Q: What does PBE give for Pd6Ge2Si (P-62m)?
A: The incompressibility is 161 GPa.

Q: What does HSE06+D3(BJ) give for a (100)-oriented surface of ordered Zr0.5Ti0.5O2 (Pmn21) (thickness t = 7.8 Å)?
A: The calculated minimum direct band gap is 5.523 eV.
Experiment gives bulk Zr0.5Ti0.5O2 (alloy, Pbcn) a band gap of 3.65 eV (diffuse reflectance at room temperature).

Task: estimate the LDA result for the (100) surface of VMoC (I-4m2) (8.3 Å film) (remark: doubtful: it includes the strain energy of another functional's geometry).
Answer: surface formation energy 2.68 J/m^2

Task: estimate the PBEsol result for ordered In0.5Ga0.5P0.75As0.25 (Pm).
Answer: lattice parameter a 4.017 Å, b 8.073 Å, unit-cell edge length c 5.738 Å, crystal density 4.791 g/cm3, average nearest-neighbor distance 2.427 Å and average nearest-neighbor distance around As (CN = 4) 2.529 Å

Q: What does PBE give for Ni3Pt2CoFe2 (C2/m)?
A: The average volume per atom is 12.6 Å3/atom.

Task: estimate the PET-OMat-S (machine-learned potential) result for a neutral Bi vacancy (site 2 of 2) in PbBi2TiO6 (R3) (30-atom cell, from the pure elements).
Answer: defect formation enthalpy ΔHf 3.79 eV

Task: estimate the HSE06 result for a (010)-oriented surface of AlGa2AsSb2 (Imm2) (thickness t = 4.3 Å).
Answer: ionization energy 5.36 eV

Q: What does PBE give for NiAsP (Pca21)?
A: The electronic DOS in a window of about ±0.4 eV centered on the Fermi energy is 0.215 states/eV per atom.

Q: What does PBEsol give for a neutral vacant Ga site (VGa) in Ga2CuLiS4 (I-42m) (pure-element reservoirs, 32-atom supercell)?
A: The defect formation enthalpy ΔHf is 4.34 eV.

Q: What does PBE0@PBE give for a 2D form of rhombohedral tungsten(IV) sulfide (1-layer-thick film)?
A: The calculated band gap Eg is 3.11 eV.
Experiment gives WS2 (R3m) an optical gap of 2.0 eV (nanostructure, 1 layer, 295 K, photoluminescence).

Q: What does PBE+D3(BJ) give for As substituting for S (site 1 of 2) in Sn2S2SeTe (P3m1) (25% As)?
A: The electronic DOS in a window of about ±0.4 eV centered on the Fermi energy is 0.413 states/eV per atom.

Q: What does PBE0@PBE give for a neutral vacant Hf site (VHf) in ordered Hf0.5Zr0.5O2 (P-4m2) (24-atom supercell)?
A: The calculated largest Eg near the Fermi energy is 3.189 eV, the calculated E_gap (HOMO-LUMO) is 2.302 eV, the total spin magnetic moment of the cell is 4 Bohr magnetons and the maximum atom-resolved spin moment is 0.418 Bohr magnetons.

Task: estimate the LDA result for LaNi2P2 (I4/mmm).
Answer: average volume per atom 14.7 Å3/atom
As measured, it has a volume of 15.47 Å³/atom (diffraction).

Q: What does LDA give for a (010) film of Ca2AgSi (about 8 Å thick (on the ordered crystal's own axes), with Hg for the outermost Ag)?
A: The workfunction is 3.08 eV.

Task: estimate the PET-OMat-S (machine-learned potential) result for the (11-20) surface of GeSi2C2Sn (P3m1) (5.2 Å film).
Answer: surface formation energy 0.94 J/m^2

Task: estimate the PBEsol result for a (11-20)-oriented surface of Ga4CdAs4S (R3m) (thickness t = 4.0 Å).
Answer: calculated band gap Eg 1.69 eV